First-principles data

BaAlSiH [P3m1], [0001] axis strained uniaxially by -0.8%
functional: GW (G₀W₀@PBE)
calculated band gap: 1.05 eV

marcasite-type RuAs2 [Pnnm], -2.25% biaxial strain in the (100) plane, other dimensions held
functional: GW (G₀W₀@PBEsol)
calculated band gap: 0.81 eV
lab value: unstrained RuAs2 (Pnnm): optical gap 0.8 eV (300 K, direct, approximate)

FeAs2 [Pnnm], at 10 GPa
functional: DFT-PBEsol
remark: without LO-TO splitting
highest zone-center phonon frequency: 378 cm⁻¹

AuSn₃ [Pm-3m]
functional: DFT-PBEsol
bulk modulus: 71 GPa

CaMoO₄ [I4₁/amd]
functional: DFT-PBEsol
density: 3.749 g/cm³
mean distance to the nearest neighbour: 1.865 Å
lattice constant a: 7.348 Å
lattice constant c: 6.564 Å
mean distance from the Mo site to its 4 nearest neighbours: 1.769 Å
lab value: CaMoO4 (phase not stated): density 4255 kg/m³ (single crystal, tetragonal 4/m)

C54 TiSi₂, [010] axis strained uniaxially by -0.75%
functional: MACE-MPA-0 (machine-learned potential)
volume: 13.9 Å³ per atom
lab value: unstrained TiSi2 (Fddd): volume 14.14 Å³/atom (diffraction)

LaSi₂Ge₂ [P-3m1], constrained to the LaAl₂Ge₂ lattice
functional: DFT-PBEsol
resistivity at 300 K: 51.8 μΩ cm

Mo3TiN4 [Pm-3m]
functional: DFT-r2SCAN
remark: without LO-TO splitting
highest zone-center phonon frequency: 445 cm⁻¹

RuCuAl2 [P4/mmm]
functional: DFT-r2SCAN
elastic constant C13: 121.5 GPa
elastic constant C33: 263.8 GPa
elastic constant C44: 113.5 GPa
Poisson's ratio (Hill average): 0.263
longitudinal speed of sound in a polycrystal: 6.623 km/s
transverse speed of sound in a polycrystal: 3.754 km/s

B1 ScSb
functional: DFT-r2SCAN
volume: 25.4 Å³ per atom
lab value: volume 24.87 Å³/atom (diffraction)

TiInN₂ [P4/mmm], m/n superlattice, m = 1, n = 1
functional: DFT-r2SCAN
volume: 11.2 Å³ per atom

ZnO, [0001] axis strained uniaxially by -1%
functional: HSE06@PBE
calculated band gap: 2.60 eV
lab value: unstrained ZnO (wurtzite, P63mc): band gap 3.2 eV